{"compound": "Ni-Pt compound NiPt", "space_group": "#166", "system": "(0001) biaxial strain, ε = +2%", "method": "DFT-LDA", "magnetic moment per atom [μB per atom]": 0.49, "observed": "unstrained Ni0.5Pt0.5 (alloy, Fm-3m): saturation moment per atom = 0.22 μB (average moment per atom)"}